Sr2HfTiO6 [I4/m]; PBEsol (remark: doubtful); CBM effective mass: 0.77 m_0
monoclinic SnGeSiN4 [Cc], indium-for-tin substitution, 1 in 4; TPSS (remark: doubtful: it includes the strain energy of another functional's geometry); ΔE_sub: 1.61 eV
orthorhombic TiNiSi2 [Pmn2_1], (100) surface plane, 7.6 Å film; r2SCAN+rVV10 (remark: doubtful: it includes the strain energy of another functional's geometry); γ_surf: 1.73 J m⁻²
cubic SnSi7 [P-43m]; PBE; D_calc: 2.960 g/cm^3; average nearest-neighbor distance: 2.413 Å; cell length a: 5.613 Å; average nearest-neighbor distance around Si (CN = 4): 2.416 Å; average nearest-neighbor distance around Sn (CN = 4): 2.547 Å
TiAl2 [Cmmm], (100) surface, 3.9 Å film; MACE-MPA-0 (machine-learned potential); γ_surf: 1.71 J m⁻²
rhombohedral Li2IrReO6 [R3], tantalum-for-rhenium substitution, 1 in 4; PBE (remark: doubtful: it includes the strain energy of another functional's geometry); ΔE_sub: -3.27 eV
tetragonal ThBi2 [P4/nmm], (100) surface plane, 9.0 Å film; PBEsol; E_vac − EF: 4.58 eV
Pd2Si [P-62m], (10-10) surface, 11.3 Å film; MACE-MPA-0 (machine-learned potential); γ_surf: 1.42 J m⁻²
trigonal Ba3SrNb2O9 [P-3m1]; HSE06@PBE; calculated energy band gap: 4.90 eV
orthorhombic HfIrSi2 [Pmn2_1]; PBE; formation energy: -0.65 eV atom⁻¹
diamond cubic Si [Fd-3m], (111) surface plane, 9.5 Å film, hydrogen-capped; PET-MAD-S 1.6 (machine-learned potential); E_surf with the bulk solid and H2 molecules as reference states: 0.202 J m⁻²
trigonal Al2NP [P3m1], (11-20) surface plane, 3.5 Å film; HSE06; calculated lowest direct bandgap: 3.689 eV
orthorhombic TlAg2I3 [Cmcm], chlorine-for-iodine substitution (2-fold site), 1 in 12; PW91 (remark: doubtful: it includes the strain energy of another functional's geometry); ΔE_sub: -0.29 eV
MoReS2Te2 [Imm2]; PBE; N(E) within ~0.4 eV of EF: 0.412 states/eV per atom
Pb2SSe [P4/nmm], (100) surface, 8.6 Å film; HSE06; electron affinity: 3.29 eV
monoclinic Si7Ge2C2Sn3 [Cm]; PBE; cell volume per atom: 20.3 Å³ per atom
tetragonal Re2B [I4/mcm], iron-for-rhenium substitution, 1 in 16; PBEsol; N(E) within ~0.4 eV of EF: 0.525 states/eV per atom
Hg2TeO4 [P2/c]; PBEsol; CBM effective mass: 0.20 m_0
Hf3SSe5 [P3m1], Sn substituting for Hf (site 1 of 3), 1 in 12; PBE+D3(BJ); cell length a: 3.719 Å; c lattice constant: 18.00 Å; ⟨dNN⟩ (dopant site, 6-fold coordination): 2.670 Å; relative change in volume per atom: 0.478 %
orthorhombic W3MoN4 [Pmn2_1]; PET-OMat-S (machine-learned potential); formation energy: -0.26 eV atom⁻¹
low quartz (SiO2); PBE; calculated energy band gap: 5.74 eV; vs measured: optical gap = 9.65 eV (low-loss EELS onset)
orthorhombic MnFeNi2 [Pmmm], (110) surface plane, 6.3 Å film; optB88-vdW (remark: doubtful: it includes the strain energy of another functional's geometry); γ_surf: 2.38 J m⁻²
KMgF3 fluoroperovskite, bismuth-for-magnesium substitution, 1 in 7; PBE+U+D3; total spin magnetic moment of the cell: 1 μB; maximum atom-resolved spin moment: 0.482 μB
tetragonal Zn2TeS [P-4m2]; r2SCAN; formation energy referenced to the F-43m phases of ZnTe and ZnS: 67.64 meV atom⁻¹
MgHgB4C4 [P2/m], neutral B vacancy (site 2 of 2), 40-atom cell, from the pure elements; PBE (remark: doubtful); E_f: 3.77 eV
Ga [Cmce]; PBE; N(E) within ~0.2 eV of EF: 0.205 states/eV per atom
trigonal SnGe [P3m1], antimony-for-germanium substitution (next to 4 Ge), 1 in 12; PBE; ΔE_sub: 0.08 eV
SnPb5O8 [P42212]; MACE-MPA-0 (machine-learned potential); formation energy: -1.37 eV atom⁻¹
Ga3AsSb2 [I-4m2]; r2SCAN; cell length a: 4.235 Å; c lattice constant: 17.89 Å
tetragonal PdNiGe [P4/nmm]; PBEsol; N(E) within ~0.2 eV of EF: 0.163 states/eV per atom
rhombohedral PbSnSeTe [R3m], (11-20) surface plane, 4.4 Å film; SCAN; electron affinity: 3.53 eV
ScInN2 [P4/mmm], (110) surface, 4.6 Å film; LDA; electron affinity: 4.11 eV